TaNbRh6 (space group P4/mmm), -3% biaxial strain in the (001) plane by r2SCAN -> a 5.306 angstrom, c-axis length 3.977 angstrom, volumetric mass density 13.22 g/cm³, average distance from each atom to its closest neighbor 2.653 angstrom, smallest first-neighbour distance of rhodium 2.653 angstrom, d_max from Rh to its first coordination shell 2.734 angstrom
C2H6I5SeTa (space group Cmc21) by r2SCAN+D3(BJ) -> formation energy -0.44 eV/atom
NiVO4 (space group C2/m), +3% uniaxial strain along [010], other dimensions held by r2SCAN -> average distance from each atom to its closest neighbor 1.767 angstrom, smallest first-neighbour distance of vanadium 1.624 angstrom, d_max from V to its first coordination shell 1.700 angstrom
V6CSb (space group R-3) by r2SCAN -> density of states within about 0.2 eV of the Fermi energy 0.890 states/eV per atom
Rh3Cu2 (space group R-3m) by HSE06 -> second-order elastic constant C33 349.9 GPa, second-order elastic constant C44 82.82 GPa, polycrystalline Poisson's ratio ν (Hill average) 0.287, polycrystalline longitudinal sound velocity 5.605 km/s, transverse wave speed cT in a polycrystalline solid 3.064 km/s, Debye characteristic temperature from elastic data 432.5 K
PtCoO2 (space group R-3m), +3% uniaxial strain along [0001], other dimensions held by PET-OMAD-S (machine-learned potential) -> ΔE vs. the undeformed cell 16.58 meV atom⁻¹, uniaxial stress (+ tensile, − compressive) 17.05 GPa
Cd7S6Te (space group R-3m) by PET-MAD-S 1.6 (machine-learned potential) (remark: without LO-TO splitting) -> highest optical phonon frequency at Γ 283 cm^-1
SrBi2O4 (space group C2/m) by r2SCAN+D3(BJ) -> electron band mass 0.45 m0
B6As5Sb (space group Pm) by mBJ (remark: doubtful) -> electron band mass 0.31 m0
Sr4ZnO5 (space group I4/m) by MACE-MPA-0 (machine-learned potential) -> lowest q = 0 optical phonon frequency ν_opt (minus sign if imaginary) -194.8 cm^-1
Cs4HfO4 (space group C2/m) by PBEsol -> formation energy -1.74 eV/atom
GeTe2 (space group Pa-3), using the PbTe2 cell parameters by r2SCAN -> Voigt–Reuss–Hill shear modulus 11.77 GPa, polycrystalline Young's modulus (Hill) 26.63 GPa, second-order elastic constant C11 30.55 GPa, second-order elastic constant C12 2.80 GPa, second-order elastic constant C44 10.54 GPa
AgCuHgGeSe4 (space group Ama2), +1.2% [100] uniaxial strain by WC -> density of states within about 0.4 eV of the Fermi energy 0.417 states/eV per atom
Sr2LuBiO6 (space group C2/m) by RS-DDH -> calculated min. direct gap 4.356 eV
CdTl4P4Se (space group R3m), +3.6% uniaxial strain along [1-100], other dimensions held by PBEsol -> calculated band-gap energy 0.00 eV
CdGaSiN3 (space group Cc), using the ZnGaSiN3 cell parameters by r2SCAN -> median ħω of optical transitions 9.112 eV
quaternary Heusler CrFeCoGe, ε_biax = +0.8% in the (001) plane by PBEsol+DMFT -> long-time d-shell moment in the paramagnet (maximum over sites) 2.215 μB, highest instantaneous on-site magnetic moment of the d electrons 2.791 μB
Mg2Sn2HgTe5 (space group Cm) by HSE06 -> calculated band-gap energy 0.00 eV
SrZnO2 (space group R-3m), ε_biax = +2% in the (10-10) plane by HSE06 -> calculated min. direct gap 4.279 eV, direction-averaged hole mass mh (harmonic mean) 1.378 m0, ΔE vs. the undeformed cell 6.421 meV atom⁻¹, mean in-plane normal stress in the tension-positive convention 2.788 GPa [experimental value: SrZnO2 (Pnma): band gap = 3.95 eV (nanostructure, optical absorption edge)]
Co2MgSi (space group Fm-3m) by BEEF-vdW -> average volume per atom 11.6 Å³/atom
CsTlTcFCl5 (space group P4mm) by HSE06 (remark: doubtful: it includes the strain energy of another functional's geometry) -> formation energy -1.30 eV/atom
MgCdSSe (space group R3m), +1.5% uniaxial strain along [0001] by DD-r2SCANH -> calculated band-gap energy 2.82 eV
CsCdTlP2 (space group C2/m) by PET-MAD-S 1.6 (machine-learned potential) -> lowest q = 0 optical phonon frequency ν_opt (minus sign if imaginary) 28.02 cm^-1
BeCd5S6 (space group P3m1) by MS0 -> calculated min. direct gap 1.824 eV
Pt2Sn3 (space group P63/mmc) by LDA -> density of states within about 0.2 eV of the Fermi energy 0.351 states/eV per atom
Cu3AsSe4 (space group P-43m), -2% [001] uniaxial strain by vdW-DF-C09 -> density of states within about 0.2 eV of the Fermi energy 0.490 states/eV per atom, ΔE vs. the undeformed cell 0.762 meV atom⁻¹, uniaxial stress (+ tensile, − compressive) -0.550 GPa
Ag5FCl4 (space group I4/mmm) by r2SCAN -> average volume per atom 21.3 Å³/atom
SrCaPb (space group Pnma) by LDA (remark: doubtful: the gap is so narrow that the bands may be inverted) -> direction-averaged hole mass mh (harmonic mean) 0.204 m0
NbW3Ni4Ge4 (space group Pm), ε_biax = +1.5% in the (001) plane by r2SCAN -> a 6.340 angstrom, unit-cell parameter b 3.682 angstrom, c-axis length 7.085 angstrom, volumetric mass density 11.74 g/cm³, average distance from each atom to its closest neighbor 2.422 angstrom, smallest first-neighbour distance of nickel 2.294 angstrom
Mo4S2Te3Se3 (space group Pm) by HSE06 -> calculated band-gap energy 1.05 eV
Ba2Al2O5 (space group P4/mmm), at 5 GPa by MACE-MPA-0 (machine-learned potential) -> average volume per atom 13.3 Å³/atom
ZrGeO4 (space group P4/nbm), ε_biax = -1% in the (001) plane by DSH -> calculated min. direct gap 6.658 eV